{"formula": "lacunar spinel AlMo₄S₈", "sg": "F4̄3m", "case": "substitutional W impurity at the Mo site, 1/8 substitution", "xc": "HSE06", "M_tot per cell [μB]": 2, "maximum site-projected spin moment [μB]": 0.241}
{"formula": "Au", "sg": "Im-3m", "case": "Cr substituting for Au, 3.12% Cr", "xc": "mBEEF", "density of states N(E) averaged over approximately EF ± 0.4 eV [states/eV per atom]": 0.294, "spin polarisation of the electronic states near the Fermi level [%]": 6.50, "M_tot per cell [μB]": 4.401, "maximum site-projected spin moment [μB]": 3.941}
{"formula": "monoclinic Nb-V compound Nb₅V(010)", "sg": "C2/m", "case": "13.6 Å thick film", "xc": "HSE06", "workfunction [eV]": 4.66}
{"formula": "K2SrCd2O4", "sg": "C2/m", "xc": "MACE-MPA-0 (machine-learned potential)", "cell volume per atom [Å^3/atom]": 19.8}
{"formula": "tetragonal Lu-Ni-In compound Lu₂Ni₂In", "sg": "P4/mbm", "case": "substitutional Mg impurity at the In site, 1/6 substitution", "xc": "PBEsol", "density of states N(E) averaged over approximately EF ± 0.4 eV [states/eV per atom]": 0.687}
{"formula": "Fe2Co", "sg": "Fmmm", "xc": "PBEsol", "cell volume per atom [Å^3/atom]": 11.0}
{"formula": "triclinic Al₂Rb₂Se₃S", "sg": "P1", "xc": "r2SCAN-L", "cell volume per atom [Å^3/atom]": 30.5}
{"formula": "monoclinic iron cobalt boride (Fe₁₁CoB₄)", "sg": "Pm", "xc": "PET-OMat-S (machine-learned potential)", "Voigt–Reuss–Hill shear modulus [GPa]": 104.0, "Hill-averaged Young's modulus [GPa]": 262.4, "maximum zone-centre vibrational frequency of the computational cell [1/cm]": 627.8, "mixing enthalpy with respect to Pnma Fe₃B and Pnma Co₃B [meV/atom]": -0.434, "Poisson's ratio (Voigt–Reuss–Hill average)": 0.262, "vL (polycrystal) [km s⁻¹]": 6.493}
{"formula": "monoclinic Ca-Mg-Au-Al compound CaMgAuAl(110)", "sg": "C2/m", "case": "8.1 Å thick film", "xc": "r2SCAN", "workfunction [eV]": 3.95}
{"formula": "hexagonal La-Ag-Ni-Ga compound La₃Ag₂NiGa₃", "sg": "P6̄2m", "xc": "PBEsol+DMFT", "highest long-lived on-site d-electron moment in the paramagnetic (PM) phase [μB]": 0.081, "max. d-shell μ_inst [μB]": 1.016, "effective mass enhancement": 1.044}
{"formula": "CdI2-type hafnium ditelluride", "case": "substitutional Al impurity at the Hf site, 1/9 substitution", "xc": "r2SCAN", "density of states N(E) averaged over approximately EF ± 0.4 eV [states/eV per atom]": 0.195}
{"formula": "monoclinic copper zirconium sulfide (Cu₂ZrS₃)", "sg": "C2/m", "case": "(100) surface, 9.1 Å thick film", "xc": "HSE06", "theoretical band gap [eV]": 1.97}
{"formula": "W5Ag3", "sg": "Immm", "case": "(100) surface, 8.3 Å film", "xc": "r2SCAN", "workfunction [eV]": 4.11}
{"formula": "RuCo2CuAl4", "sg": "I4/mmm", "xc": "r2SCAN+rVV10", "density of states N(E) averaged over approximately EF ± 0.2 eV [states/eV per atom]": 0.306}
{"formula": "hexagonal dinickel germanide", "sg": "P6₃/mmc", "case": "substitutional Mn impurity at the Ge site, x_Mn = 25%", "xc": "HSE06", "remark": "doubtful: the cells may be in different spin or electronic states, so their differences needn't come from the stated change", "density of states N(E) averaged over approximately EF ± 0.4 eV [states/eV per atom]": 0.368, "spin polarisation of the electronic states near the Fermi level [%]": -28.96, "M_tot per cell [μB]": 8.153}
{"formula": "tetragonal gold indium bismuth antimonide (Au₄InBiSb₂)", "sg": "I4/mmm", "case": "substitutional As impurity at the Bi site, 1/4 substitution", "xc": "PBEsol", "energy of substitution [eV]": 0.21}
{"formula": "orthorhombic Sc-Nb-Bi compound ScNbBi", "sg": "Fmmm", "xc": "PBEsol", "density of states N(E) averaged over approximately EF ± 0.4 eV [states/eV per atom]": 0.751}
{"formula": "monoclinic zinc sulfide", "sg": "Cm", "xc": "HSE06", "unit cell dimension a [Å]": 6.641, "cell parameter along the b axis [Å]": 3.834, "c-axis lattice parameter [Å]": 15.85}
{"formula": "La5Sn3Cl", "sg": "P63/mcm", "xc": "r2SCAN", "unit cell dimension a [Å]": 9.667, "c-axis lattice parameter [Å]": 6.952, "measured": "a = 9.603 Å"}
{"formula": "tetragonal Cu₃SbSe₄", "sg": "I4̄2m", "case": "substitutional Ir impurity at the Sb site, 1/4 substitution", "xc": "PBEsol", "density of states N(E) averaged over approximately EF ± 0.4 eV [states/eV per atom]": 0.402}
{"formula": "orthorhombic Hf₄SiN₂", "sg": "Cmcm", "case": "substitutional Ge impurity at the Si site, 1/4 substitution", "xc": "PBEsol", "density of states N(E) averaged over approximately EF ± 0.4 eV [states/eV per atom]": 0.372}
{"formula": "tetragonal ordered In₀.₂Al₀.₈P(100)", "sg": "I4̄", "case": "8.8 Å thick film", "xc": "AM05", "remark": "doubtful: it includes the strain energy of another functional's geometry", "surface energy per unit area [J m⁻²]": 1.54}
{"formula": "orthorhombic Sc-Fe-Zn compound Sc₆FeZn₅", "sg": "Immm", "xc": "MACE-MPA-0 (machine-learned potential)", "cell volume per atom [Å^3/atom]": 18.1}
{"formula": "Ir2AuTe4", "sg": "Fd-3m", "xc": "r2SCAN+SOC", "density of states N(E) averaged over approximately EF ± 0.4 eV [states/eV per atom]": 0.306}